compound, symmetry, functional, remark, result, experiment
HeFeF3, Pm-3m, r²SCAN+U, -, maximum magnetic moment on an individual atom 4.08 μ_B; saturation magnetic polarisation Js 0.00 T; ferromagnetic stabilization energy relative to the lowest competing magnetic order -172.6 meV per magnetic atom, -
CaRu2Be2, "I4/mmm, no. 139", r2SCAN meta-GGA, -, maximum magnetic moment on an individual atom 0.89 μ_B; saturation magnetic polarisation Js 0.29 T; absolute spin polarisation at the Fermi level 17 %; ferromagnetic stabilization energy relative to the lowest competing magnetic order 2 meV per magnetic atom, -
CeZnSi, P63/mmc, DFT (PBE), -, maximum magnetic moment on an individual atom 0.66 μ_B; saturation magnetic polarisation Js 0.00 T; absolute spin polarisation at the Fermi level 0.0 %; ferromagnetic stabilization energy relative to the lowest competing magnetic order -8 meV per magnetic atom, -
TiVMn3, "P4/nmm, no. 129", r2SCAN meta-GGA, -, maximum magnetic moment on an individual atom 3.28 μ_B; saturation magnetic polarisation Js 0.00 T; absolute spin polarisation at the Fermi level 0.0 %, -
Li2CoS2, P42/nmc, r²SCAN+rVV10, -, maximum magnetic moment on an individual atom 2.32 μ_B; saturation magnetic polarisation Js 0.00 T; ferromagnetic stabilization energy relative to the lowest competing magnetic order -73 meV per magnetic atom, -
Li2Ba2Ir2O9, "P-3m1, no. 164", r2SCAN meta-GGA, -, maximum magnetic moment on an individual atom 1.08 μ_B; saturation magnetic polarisation Js 0.35 T, -
Y2Co9Ni8, "R-3m, no. 166", r2SCAN meta-GGA, -, maximum magnetic moment on an individual atom 1.91 μ_B; saturation magnetic polarisation Js 0.94 T; absolute spin polarisation at the Fermi level 57 %; ferromagnetic stabilization energy relative to the lowest competing magnetic order 114 meV per magnetic atom, -
GdAl2C, R-3m, r2SCAN meta-GGA, -, maximum magnetic moment on an individual atom 7.10 μ_B; saturation magnetic polarisation Js 0.00 T; absolute spin polarisation at the Fermi level 0.0 %, -
Gd3Mn7Bi10, "R-3m, no. 166", r²SCAN+rVV10, the magnetic order is undecided, maximum magnetic moment on an individual atom 7.10 μ_B; saturation magnetic polarisation Js 1.08 T; absolute spin polarisation at the Fermi level 42 %; ferromagnetic stabilization energy relative to the lowest competing magnetic order 1 meV per magnetic atom, -
CoSnF6, "R-3, no. 148", r²SCAN+U, -, maximum magnetic moment on an individual atom 2.66 μ_B; saturation magnetic polarisation Js 0.00 T; ferromagnetic stabilization energy relative to the lowest competing magnetic order -1 meV per magnetic atom, -
NaMnZr2F11, "C2/m, no. 12", r²SCAN+U, the magnetic order is undecided, maximum magnetic moment on an individual atom 4.28 μ_B; saturation magnetic polarisation Js 0.00 T; ferromagnetic stabilization energy relative to the lowest competing magnetic order 0.0 meV per magnetic atom, -
MnTiBr5, C2/m, r²SCAN+U+rVV10, -, maximum magnetic moment on an individual atom 4.47 μ_B; saturation magnetic polarisation Js 0.00 T; ferromagnetic stabilization energy relative to the lowest competing magnetic order -7 meV per magnetic atom, -
LiAg3Mn2O6, "C2/m, no. 12", r²SCAN+U, -, maximum magnetic moment on an individual atom 2.69 μ_B; saturation magnetic polarisation Js 0.00 T; ferromagnetic stabilization energy relative to the lowest competing magnetic order -4 meV per magnetic atom, -
FeVO3(OH), "Cc, no. 9", r²SCAN+U, -, maximum magnetic moment on an individual atom 3.90 μ_B; saturation magnetic polarisation Js 0.00 T; ferromagnetic stabilization energy relative to the lowest competing magnetic order -72 meV per magnetic atom, -
Ba2BiCoO6, "I4/mmm, no. 139", HSE06 hybrid DFT, -, maximum magnetic moment on an individual atom 2.96 μ_B; saturation magnetic polarisation Js 0.00 T; ferromagnetic stabilization energy relative to the lowest competing magnetic order -88 meV per magnetic atom, -
FeVO4, F-43m, DFT (PBE), -, maximum magnetic moment on an individual atom 3.43 μ_B; saturation magnetic polarisation Js 0.00 T; ferromagnetic stabilization energy relative to the lowest competing magnetic order -66.3 meV per magnetic atom, "FeVO4 (P-1): ordered moment = 4.51 μB (for Fe, the largest of three sites, along the ellipse's major axis, at 2 K, by neutron diffraction)"